Calculated properties

compound, space group, system, method, remark, result, lab value
trigonal NbSiC2, P3m1, (0001)-plane biaxial strain: -1%, PBE, "doubtful: the average over energy may be far from the value at the Fermi level itself, and can even change the other way", density of states within about 0.4 eV of the Fermi level 0.333 states/eV per atom, -
anti-CdI2-type Ti2O, -, (0001)-plane biaxial strain: +1%, PBEsol, -, "density of states within about 0.2 eV of the Fermi level 0.364 states/eV per atom; energy relative to the unstrained cell 2.529 meV/atom; mean in-plane stress, positive in tension 3.477 GPa", -
tetragonal SnGe2Se3, I4/mmm, -, SevenNet-0 (machine-learned potential), -, volume 24.9 Å³/atom, -
La3Re2O10, C2/m, -0.75% biaxial strain in the (001) plane, PBE, -, volume 13.6 Å³/atom, unstrained La3Re2O10 (C2/m): volume = 13.31 Å³/atom (diffraction)
cubic PbTiO3, Pm-3m, at 4 gigapascals, r²SCAN, -, hole mass (harmonic mean over directions) 0.441 m_e, -
monoclinic TaWTiN3, Cm, +1% strain applied along the [010] axis, PBE, -, longest distance from Ta to its first shell of neighbours 2.222 Å; mean transverse strain -0.213 %, -
tetragonal ZrAu2, I4/mmm, at the lattice parameters of TiAu2, PBEsol, -, density of states within about 0.2 eV of the Fermi level 0.464 states/eV per atom; mean Fermi velocity 2.566 10⁵ m/s, -
monoclinic Sc5AlN6, Cm, at the lattice parameters of Ga5AlN6, LDA, -, calculated smallest direct gap 1.879 eV, -
rhombohedral Hf2ZrS6, R-3, "+2% (0001) biaxial strain, out-of-plane dimension fixed", PBE+D3(BJ), -, mean distance to the nearest neighbour 2.554 Å; shortest distance from Zr to its first shell of neighbours 2.574 Å; longest distance from Zr to its first shell of neighbours 2.574 Å, -
tetragonal ZrSnS4, P-4m2, at the lattice parameters of ZrSnSe4, PBEsol, doubtful, density of states within about 0.2 eV of the Fermi level 0.186 states/eV per atom, -
tetragonal YCrAsS, P4/nmm, -, PBEsol, -, density 5.197 g/cm³; mean distance to the nearest neighbour 2.551 Å; lattice constant a 4.441 Å; lattice constant c 8.033 Å; mean distance from the Y site to its 4 nearest neighbours 2.645 Å, -
Sr2FeMoO6, Fm-3m, -, PBEsol, -, volume 12.1 Å³/atom, Sr2FeMoO6 (I4/mmm): volume = 12.28 Å³/atom (diffraction)
monoclinic Pb6SSe3Te2, Pm, +3% strain applied along the [001] axis, PET-OMat-S (machine-learned potential), -, volume 31.7 Å³/atom, -
orthorhombic TiZr2TaSi4, Pmm2, -, PBE, -, volume 16.9 Å³/atom, -
orthorhombic TaWMo, Fmm2, (001)-plane biaxial strain: +1.5%, PBE, -, longest distance from W to its first shell of neighbours 2.842 Å; strain normal to the (001) plane -1.349 %, -
CeC3O6H3, R3m, +1% biaxial strain in the (0001) plane, r²SCAN, -, calculated band gap 0.00 eV, -
hexagonal Li3P, P6/mmm, -, LDA, -, electron effective mass 0.36 m_e, -
tetragonal CaHf2W2S6, P4/mmm, at 15 gigapascals, r²SCAN, -, density of states within about 0.4 eV of the Fermi level 0.354 states/eV per atom, -
cubic BaSrTi2O6, Fm-3m, (001)-plane biaxial strain: +3%, LDA, -, "mean in-plane stress, positive in tension 10.33 GPa", -
Hf3S2Se2Te2, -, "ultrathin sheet, biaxial in-plane strain ε = -0.5%", PBEsol, -, mean distance to the nearest neighbour 2.608 Å; height between the outermost atoms 3.880 Å; shortest distance from Te to its first shell of neighbours 2.862 Å; longest distance from Te to its first shell of neighbours 2.884 Å, -
orthorhombic Ge3Si5, Cmm2, +0.8% strain applied along the [010] axis, GW (G0W0@PBEsol), -, calculated smallest direct gap 0.755 eV, -
monoclinic TiSn3O8, P2, -, PBEsol, -, calculated band gap 2.40 eV, -
IrTe2, Pnnm, -, WC, doubtful: it includes the strain energy of another functional's geometry, formation energy -0.24 eV/atom, -
CdSnS2, I4/mcm, -, PET-MAD-S 1.6 (machine-learned potential), -, formation energy -0.13 eV/atom, -